Task: estimate the r²SCAN result for the magnesium-carbon pair (MgB–CB) in h-BN (remark: C_B–Mg_B(-2) has rearranged away from the named sites).
Answer: metastable transition level above valence band (-1/-2) 4.22 eV

Task: estimate the r²SCAN result for the (010) facet of ZnInON (space group No. 26) (terminated by InO over ZnN).
Answer: filled surface states above valence top 0.18 eV and tensile surface stress averaged over directions -0.7 N/m

Q: What does r2SCAN with HSE06 band edges give for Sb on Cd's site in CdSbS2Cl (space group Pnma) (in the growth that favours it most) (remark: further charges may be stable)?
A: The formation energy with Fermi level in mid gap is 0.19 eV.

Task: estimate the r2SCAN with HSE06 band edges result for hydrogen in an interstitial position (H_i) in pyrite-type ZnO2.
Answer: unpaired electrons (charge +1) 0.00, unpaired electrons (charge 0) 1 and unpaired electrons (charge -1) 0.00

Task: estimate the r2SCAN+rVV10 result for ZnSb2O3Cl2 (space group No. 62).
Answer: layer electron affinity 4.39 eV, layer thickness between outermost nuclei 9.40 Å, layer spacing in the crystal 8.49 Å and shortest contact between layers 3.05 Å

Task: estimate the r²SCAN result for the (001) facet of Fe2PdAl3 (space group No. 123) (terminated by Al over Fe, Al and Fe).
Answer: work function 3.3 eV

Q: What does r²SCAN give for the (100) facet of Ca2CoRhSn4 (space group No. 38) (terminated by a half-occupied layer of Sn over Sn and CaCo)?
A: The work function is 4.4 eV.

Q: What does r2SCAN+rVV10 give for the (100) facet of Rb2AgCl3 (space group No. 62) (terminated by Rb over Cl, from the bulk band edges)?
A: The electron affinity is 2.1 eV.

Experiment gives BeO (P42/mnm) a volume of 6.97 Å³/atom (diffraction).
Task: estimate the r²SCAN result for BeO (space group No. 136).
Answer: volume 7 Å³ per atom

Task: estimate the r²SCAN result for a self-trapped electron in Ga2AlN3 (space group Imm2) (remark: no self-trapped carrier was found).
Answer: trapping energy 0.00 eV

Task: estimate the r²SCAN result for a disordered solid solution of FeTi0.767Si0.233 (space group No. 221).
Answer: mean nearest neighbour distances (Fe–Si) 2.48 Å and mean nearest neighbour distances (Fe–Ti) 2.51 Å

Task: estimate the r²SCAN result for the (001) facet of LaMgGe (space group No. 129) (terminated by La over Ge).
Answer: tensile surface stress averaged over directions 1.8 N/m

Q: What does HSE06 give for hydrogen in an interstitial position (H_i) in Ge3N4 (space group No. 159)?
A: The transition level above valence band (+1/-1) is 3.39 eV and the transition level below conduction band (+1/-1) is 0.41 eV.

Task: estimate the r²SCAN result for a random alloy of Zn0.933Pd0.067S (space group F-43m).
Answer: volume 20 Å³ per atom

Q: What does r2SCAN+rVV10 give for the (10-12) surface of LiBaSb (space group P63/mmc) (ending in LiSb over 2 Ba, from the bulk band edges)?
A: The electron affinity is 2.4 eV.

Task: estimate the r²SCAN result for the (110) facet of wurtz-stannite Ag2CdSiS4 (terminated by Cd over S).
Answer: tensile surface stress averaged over directions -0.1 N/m